DFT results

rVV10 gives AlAsSiSe (P3m1) (under uniaxial strain of +2% in the [11-20] direction) a lowest optical phonon at the zone centre (negative if imaginary) of 66.38 cm⁻¹.
r2SCAN predicts that ZrLa2MgO6 (C2/m) (remark: without LO-TO splitting) has a highest zone-center phonon frequency of 701 cm⁻¹.
rVV10 predicts that 3R-niobium disulfide ((0001) in-plane biaxial strain of +1%) (remark: without LO-TO splitting) has a highest zone-center phonon frequency of 367 cm⁻¹. Experimentally, unstrained NbS2 (3-layer polytype, R3m) has a highest zone-centre phonon of 450 cm⁻¹ (Raman spectroscopy).
PET-MAD-S 1.6 (machine-learned potential) gives Ge5SnN8 (R-3m) (remark: without LO-TO splitting) a highest zone-center phonon frequency of 822 cm⁻¹.
BLYP predicts that ilmenite-type MgSnO3 (R-3) has a volume of 12.3 Å³ per atom.
r2SCAN gives In3GaP3As (Amm2) (+3% biaxial strain in the (001) plane, other dimensions held) an energy relative to the unstrained cell of 20.14 meV/atom and a mean in-plane stress, positive in tension of 4.029 GPa.
r2SCAN gives ScPtAs (F-43m) a bulk modulus of 130 GPa.
MACE-MPA-0 (machine-learned potential) predicts that Ge11C (P3m1) has a formation energy of 0.22 eV per atom.
r2SCAN gives Mg3Ni2Rh (P4/mmm) a volume of 14.1 Å³ per atom.
HSE06 gives Pt2Te (P6_3/mmc) a volume of 19.2 Å³ per atom.
r2SCAN predicts that AlGa3P3As (R3m) (remark: without LO-TO splitting) has a highest zone-center phonon frequency of 446 cm⁻¹.
r2SCAN predicts that AlZn2AgS4 (I-42m) has a volume of 20.4 Å³ per atom.
HSE06 predicts that RhTiAs (F-43m) ([111] axis strained by +2%, remaining dimensions unchanged) has a theoretical smallest direct gap of 2.334 eV, an energy relative to the unstrained cell of 4.940 meV/atom and a uniaxial stress, positive in tension of 5.513 GPa.
WC gives CuPtMo6 (Pm-3) a density of states within about 0.2 eV of the Fermi level of 0.825 states/eV per atom.
r2SCAN predicts that Zn2HgCd3Te6 (Cm) has a theoretical band gap of 0.90 eV.
HSE06 gives LuLaH4 (P4/mmm) (periodic 1/1 multilayer) a density of states within about 0.4 eV of the Fermi level of 0.215 states/eV per atom.
r2SCAN predicts that BAl6P6As (R3m) has a lowest optical phonon at the zone centre (negative if imaginary) of 54.12 cm⁻¹.
HSE03 predicts that AlInPAs (R3m) has a theoretical smallest direct gap of 1.865 eV.
optB88-vdW predicts that Sc6O (P-31m) has a formation energy of -0.92 eV per atom.
MACE-MPA-0 (machine-learned potential) predicts that Sc2RbCsO4 (P-6m2) (remark: without LO-TO splitting) has a highest zone-center phonon frequency of 576 cm⁻¹.
HSE06 gives Au2MoTa (Pmmm) (constrained to the TaMoIr2 lattice) a theoretical band gap of 0.00 eV.
r2SCAN predicts that PdLaAsF (P4/nmm) has a volume of 18.3 Å³ per atom.
HSE06 gives CuLaBaSe3 (Cmcm) (constrained to the BaYCuSe3 lattice) (remark: without LO-TO splitting) a highest zone-center phonon frequency of 218 cm⁻¹.
HSE06 gives SnCu2Ag (P4mm) a lowest optical phonon at the zone centre (negative if imaginary) of 64.45 cm⁻¹.